Computed values

[LAK] orthorhombic Cu1 Ti1 (Pmma, #51): net moment = 0.45 μB per atom
[PBEsol] monoclinic Cr1 K1 La1 O3 (C2, #5), +1.6% biaxial strain in the (001) plane: net moment = 0.00 μB per atom
[revPBE] rhombohedral Fe2 O6 Pb1 Ti1 (R3, #146): net moment = 0.00 μB per atom
[vdW-DF-cx] orthorhombic Co3 Fe3 Pt2 (Pmmm, #47): net moment = 1.71 μB per atom
[r²SCAN+rVV10] tetragonal Ba2 Fe1 Mo1 Se6 (I4/m, #87), at 1.5 GPa: net moment = 0.54 μB per atom
[PBEsol] tetrataenite (FeNi), +2% biaxial strain in the (001) plane, other dimensions held: net moment = 1.62 μB per atom [experimental value: unstrained Fe0.5Ni0.5 (alloy, Fm-3m): saturation moment per atom = 1.65 μB (magnetisation)]
[TPSS] rhombohedral Fe1 Mn1 O6 Sb1 Sr1 (R3, #146): net moment = 0.40 μB per atom
[LDA] monoclinic O8 Ti3 W1 (C2/m, #12), +2.25% biaxial strain in the (010) plane: net moment = 0.00 μB per atom
[RPBE] tetragonal Co3 Fe2 Ni3 (P4mm, #99): net moment = 1.51 μB per atom
[PBE] CaCu5-type LaNi5 (P6/mmm), -1.6% biaxial strain in the (0001) plane: net moment = 0.22 μB per atom
[PBE] CoAg2Cu (R3m), -3% uniaxial strain along [0001]: net moment = 0.41 μB per atom
[r2SCAN] 1:2 ordered perovskite Sr3NiTa2O9: net moment = 0.13 μB per atom
[LDA] orthorhombic B2 Fe1 Ni3 (Fmm2, #42), +1% uniaxial strain along [010] (remark: not the ground state): net moment = 0.26 μB per atom
[HSE06] trigonal S1 Se3 V2 (P3m1, #156): net moment = 0.33 μB per atom
[PBE+U] hexagonal Cr3 O8 Sc1 Zn1 (P63mc, #186): net moment = 0.54 μB per atom
[PBE] rhombohedral Cu2 Ge1 O6 Si1 (R3, #146): net moment = 0.10 μB per atom